an estimate of Ce³⁺'s light (PBEsol ΔSCF and a learned potential's force constants, scaled to measurement) gives Ga2Mg2BaN4 (P4/m, tetragonal) an estimated Ce³⁺ 5d–4f photoluminescence (PL) energy of 2.36 eV.
r²SCAN+U predicts that Sr2NiIrO6 (P21/c) has a shear modulus G of 62 GPa and a Young's modulus of 164 GPa.
r2SCAN gives MoYN2 (Pnma, orthorhombic) a shear modulus G of 148 GPa and a Young's modulus of 364 GPa.
r²SCAN+rVV10 gives W2PbSrO8 (I-4, tetragonal) a heat of formation of -2.52 eV per atom.
HSE06 predicts that WSr3O6 (P21/c, monoclinic) has a calculated Eg^dir of 4.74 eV.
r²SCAN+U predicts that Ni3La4O8 (I4/mmm, tetragonal) has a net magnetization of 0.00 μB per atom.
a hydrogen-like model (on r²SCAN's band mass) gives In on Hg's site in Ag2Hg2SiS5 (C2) (remark: a hydrogen-like estimate) a DD-RSH-CAM donor transition level below the conduction band minimum of 0.01 eV and a distance of the deepest charge transition level from the closer band edge, calculated with DD-RSH-CAM of 0.01 eV.
r2SCAN gives Sr2KSi2PN6 (P21/c, monoclinic) a calculated Eg^dir of 3.63 eV.
HSE06 gives Li2CdSiS4 (P-421m) a calculated Eg^dir of 4.06 eV and a calculated SOC-corrected band gap of 3.83 eV. Experiment gives Li2CdSiS4 (Pmn21) a band gap of 3.76 eV. Experiment gives Li2CdSiS4 (orthorhombic, Pmn21) a band gap of 3.76 eV.
r²SCAN, with faces that a learned potential relaxed and DFT didn't predicts that BaMgSiO4 (P213) has a 5 nm particle formation energy from slabs optimized with a machine learning potential rather than DFT of -3.004 eV per atom.
HSE06 predicts that Ge4Se3S (Pm) has a calculated Eg^dir of 1.50 eV and a calculated SOC-corrected band gap of 1.48 eV. Measurements on GeS0.25Se0.75 (alloy, Pnma) find a band gap of 1.27 eV (nanostructure, diffuse reflectance).
r2SCAN gives Zn2Ga2S5 (P1) a D_calc of 3.82 g/cm3 and a cohesion energy of 3.48 eV per atom.